Computed values

| Compound | Space group | Case | Method | Remark | Result | observed |
|---|---|---|---|---|---|---|
| orthorhombic YBa$_2$Cu$_3$O$_7$ | #47 | +2% strain applied along the [100] axis | DFT (r2SCAN) | - | a-axis length 3.889 Å; lattice constant b 3.847 Å; unit-cell parameter c 11.57 Å; density 6.389 g/cm3; average distance from each atom to its closest neighbor 2.085 Å; shortest Y–neighbor distance in the first coordination shell 2.396 Å | YBa2Cu3O7 (Pmmm): a = 3.813, b = 3.881, c = 11.633 Å (diffraction, on the paper's own axes); unstrained YBa2Cu3O7 (Pmmm): density = 6.38 g/cm³ (X-ray density) |
| cubic InFeO$_3$ | #221 | cell parameters taken from LaFeO$_3$ | DFT (PBEsol) | - | density of states within about 0.2 eV of the Fermi energy 0.460 states/eV per atom; spin polarisation near the Fermi level -49.18 %; highest spin magnetic moment among all atomic sites 2.458 μB | - |
| tetragonal YSc$_2$N$_3$ | #139 | under biaxial strain of +2.4% in the (001) plane | DFT (PBEsol) | - | strain energy per atom 16.96 meV atom⁻¹; mean in-plane stress (negative in compression) 8.853 GPa | - |
| 1T-PtSe$_2$ | - | under biaxial strain of +3% in the (0001) plane | DFT (PBE) | - | density of states within about 0.2 eV of the Fermi energy 0.255 states/eV per atom | - |
| orthorhombic ScB$_3$N$_4$ | #25 | - | DFT (LDA) | doubtful | density of states within about 0.2 eV of the Fermi energy 0.105 states/eV per atom | - |
| monoclinic ZrTaNb$_4$N$_6$ | #12 | under biaxial strain of +2% in the (100) plane | DFT (PBEsol) | - | density of states within about 0.4 eV of the Fermi energy 0.332 states/eV per atom; strain energy per atom 12.10 meV atom⁻¹; mean in-plane stress (negative in compression) 9.017 GPa | - |
| tetragonal KMnP | #129 | - | DFT (LDA) | not the ground state | total magnetic moment per atom 0.5 μB/atom | - |
| SnZnTe$_2$ | - | nanosheet | DFT (PBE) | - | electron effective mass 0.32 m_e | - |
| HgZnPI | Pmm2 | -2% biaxial strain in the (001) plane | DFT (PBEsol) | - | computed E$_g$ (direct) 1.108 eV | - |
| LuCuSn | P63mc | -0.8% biaxial strain in the (10-10) plane | vdW-DF-C09 | - | volume per atom 20 Å³ per atom | - |
| WMoSe4 | P21/m | -2.4% uniaxial strain along [100] | PBE+D3(BJ) | - | strain energy per atom 7.180 meV atom⁻¹; uniaxial stress σ (positive in tension) -4.651 GPa | - |
| rhombohedral MnCoSn$_2$O$_6$ | #146 | under biaxial strain of -3.6% in the (0001) plane | rigid-ion Morse (force field) | - | strain energy per atom 28.12 meV atom⁻¹; mean in-plane stress (negative in compression) -11.22 GPa | - |
| orthorhombic Li$_2$SiO$_3$ | #36 | under biaxial strain of -0.8% in the (100) plane | DFT (LDA) | - | a-axis length 9.306 Å; lattice constant b 5.249 Å; unit-cell parameter c 4.575 Å; density 2.674 g/cm3; average distance from each atom to its closest neighbor 1.705 Å; shortest Li–neighbor distance in the first coordination shell 1.881 Å | Li2SiO3 (Cmc21): a = 9.36, b = 5.395, c = 4.675 Å (diffraction, on the paper's own axes); unstrained Li2SiO3 (Cmc21): density = 2.52 g/cm³ (298 K) |
| Li3Pt | Fm-3m | - | PET-MAD-S 1.6 (machine-learned potential) | without LO-TO splitting | highest Γ-point phonon frequency 436 cm-1 | - |
| rhombohedral LaLi$_6$Sc | #166 | - | LAK | - | computed band gap 0.0 eV | - |
| Rb2TaNbO6 | P4/mmm | - | DFT (PBE) | - | computed E$_g$ (direct) 1.882 eV | - |